crystal, symmetry, case, method, work function [eV], experiment
ZrN, P63/mmc, "(10-10) surface, 8.2 Å film", DFT (r2SCAN), 3.97, ZrN (Fm-3m): work function 3.9 eV
RuNiAl2(110) surface, "P4/mmm, No. 123", 8.4 Å thick layer, DFT (PBEsol), 4.90, -
MnFeGe2(100) surface, "P2_1, No. 4", 13.9 Å thick layer, DFT (PBEsol), 4.32, -
Sc4AlInN6(010) surface, "Pmmn, No. 59", 4.7 Å thick layer, optB88-vdW, 3.41, -
marcasite-type RuSb2(010) surface, -, 13.3 Å thick layer, DFT (r2SCAN), 4.78, -
WC-type NbN(11-20) surface, -, 10.3 Å thick layer, r2SCAN+rVV10, 4.26, NbN (phase not stated): work function 3.92 eV
3R-TaS2, R3m, "sheet, 2 layers", rSCAN, 6.13, TaS2 (P63/mmc): work function 5.6 eV
HfZrCN(11-20) surface, "R3m, No. 160", 4.9 Å thick layer, DFT (PBEsol), 3.45, -